Calculated properties

compound & symmetry & system & theory & remark & computed band gap [eV] & experiment \\
\hline
scheelite LuNbO4 & I41/a & - & HSE06 & - & 5.50 & - \\
ScBaTe$_{3}$ & C2/m, No. 12 & - & r2SCAN & doubtful: it relaxed to a cell whose proportions differ from the given one's by over 8% & 1.35 & - \\
Zn$_{2}$PtHf & F-43m, No. 216 & - & HSE06 & - & 0.00 & - \\
Y2Fe2BC & Imma & - & r2SCAN+rVV10 & - & 0.00 & - \\
Ti$_{4}$TaC$_{5}$ & I4/m, No. 87 & - & LDA & - & 0.00 & - \\
BaGeF & R-3m & - & rev-vdW-DF2 & - & 0.00 & - \\
K3TaSeTe3 & R3m & +1.6% uniaxial strain along [1-100] & DD-r2SCANH & - & 2.75 & - \\
rock salt barium oxide & - & pressurized to 2 GPa & LC-ωPBE & - & 8.39 & BaO (Fm-3m) at ambient pressure: band gap 3.9 eV \\
Sc$_{2}$MgGeO$_{6}$ & R-3, No. 148 & fixed MgY$_{2}$GeO$_{6}$ cell & HSE06 & - & 6.19 & - \\
AlPt$_{3}$ & Fm-3m, No. 225 & - & AM05 & - & 0.00 & - \\
Fe$_{5}$As & Cmmm, No. 65 & - & r2SCAN & doubtful: it relaxed to a cell whose proportions differ from the given one's by over 8% & 0.00 & - \\
Bi$_{2}$STeBr$_{2}$ & P3m1, No. 156 & fixed Bi$_{2}$STeCl$_{2}$ cell & HSE06+D3 & - & 1.56 & - \\
ordered Ba$_{0.75}$Sr$_{0.25}$O & Pm-3m, No. 221 & - & HSE06 & - & 3.49 & - \\
L12 NbRu3 & Pm-3m & -2.4% biaxial strain in the (111) plane, other dimensions held & r2SCAN+rVV10 & - & 0.00 & unstrained NbRu3 (phase not stated): band gap 0 eV (a metal, no gap) \\
PtLaSi$_{2}$ & R-3m, No. 166 & - & HSE06 & - & 0.00 & - \\
ZnGa$_{2}$Se$_{4}$ (zinc gallium selenide) & P-42m, No. 111 & - & SCAN+rVV10 & - & 1.61 & ZnGa2Se4 (phase not stated): band gap 2.2 eV (298 K, approximate value) \\
Sr$_{2}$LaNi & P4mm & in the Ca$_{2}$LaNi lattice & TM & - & 0.00 & - \\
scheelite scandium vanadate & - & biaxially strained by +1.5% in the (001) plane & DD-r2SCANH & - & 4.35 & unstrained ScVO4 (I41/amd): optical gap 3.49 eV (77 K, lowest band of the luminescence excitation spectrum) \\
Lu$_{2}$Se$_{3}$ (lutetium(III) selenide) & R-3c, No. 167 & - & DD-r2SCANH+SOC & - & 3.08 & - \\
K3In2I5 & C2/m & - & PBEsol & - & 2.22 & - \\
Ga$_{2}$Se$_{2}$Te & Immm, No. 71 & fixed Sc$_{2}$Se$_{2}$Te cell & HISS & - & 0.00 & - \\
InPdNb$_{4}$ & P2/m, No. 10 & - & HSEsol+SOC & - & 0.00 & - \\
Be2CdZn2Te5 & I-4m2 & - & HSEsol & - & 2.28 & - \\
AuLaGe$_{2}$ & R-3m, No. 166 & - & r2SCAN+rVV10 & - & 0.00 & - \\